Simulation summary

When NaBiS2 (space group Pm) is calculated with DFT-PBEsol, the mean atomic volume is 23.3 Å^3/atom. We ran hybrid DFT (HSE06) on Pt2SSe (space group P-4m2) (ε_[110] = -2%, uniaxial) and found that its average Poisson strain is 0.836 %. When Ta2TiRh9 (space group P-3m1) is calculated with DFT-PBEsol, the mean atomic volume is 14.1 Å^3/atom. We ran rVV10 on W3SnSe4Te4 (space group Pmm2) (with the lattice vectors of W3VSe4Te4) and found that its lowest optical phonon frequency at Γ (imaginary shown as negative) is 14.96 cm⁻¹. We ran DFT (r2SCAN) on Sc2IrAg (space group Immm) and found that its D(E) averaged from about 0.4 eV below to about 0.4 eV above EF is 0.571 states/eV per atom and its ω_max(Γ) of the simulation cell is 271.4 cm⁻¹. When Zr4C5 (space group I4/m) is calculated with hybrid DFT (HSE06), the D(E) averaged from about 0.2 eV below to about 0.2 eV above EF is 0.341 states/eV per atom. In the lab, unstrained SiO2 (P42/mnm) shows a highest zone-centre phonon of 966.2 cm⁻¹ (Raman). We ran B1WC on SiO2 (space group P6_322) (ε_[0001] = +2.4%, uniaxial) (remark: without LO-TO splitting) and found that its highest phonon wavenumber at q = 0 (without LO–TO splitting) is 1219 cm⁻¹. We ran hybrid DFT (HSE06) on AlB3As4 (space group R3m) (external pressure of 5 GPa) and found that its calculated Eg (direct) is 1.773 eV. Measurements on unstrained ZnSe (phase not stated) find a static permittivity of 9.1 (single crystal, low frequency, cubic). We ran DFT (r2SCAN) on 2H-ZnSe (ε_[11-20] = +0.5%, uniaxial) and found that its static relative permittivity is 9.3. When L12 PtPd3 is calculated with optB86b-vdW (remark: doubtful), the average vF is 2.545 10⁵ m/s. When In2Al2N3As (space group Pmm2) is calculated with hybrid DFT (HSE06) (remark: without LO-TO splitting), the highest phonon wavenumber at q = 0 (without LO–TO splitting) is 617 cm⁻¹. We ran MS-PBEl on CsNa2As (space group R-3m) and found that its mean atomic volume is 36.6 Å^3/atom. Experiment gives Mn3Ga (I4/mmm) an ordered moment of 3 μB (powder, for Mn, neutron diffraction). When tetragonal Mn3Ga is calculated with DFT (LDA), the D(E) averaged from about 0.2 eV below to about 0.2 eV above EF is 0.743 states/eV per atom, the average vF is 2.875 10⁵ m/s, the spin polarisation of the electronic states near the Fermi level is -62.39 % and the highest spin moment of any atom is 3.453 μB. We ran WC on HfTiAg2 (space group P4mm) and found that its formation energy from the elements is -0.11 eV atom⁻¹. When NiCuTe (space group F-43m) (external pressure of 15 GPa) is calculated with DFT-PBEsol, the calculated energy gap is 0.00 eV. We ran DFT (r2SCAN) on LaOH (space group F-43m) and found that its calculated energy gap is 3.93 eV.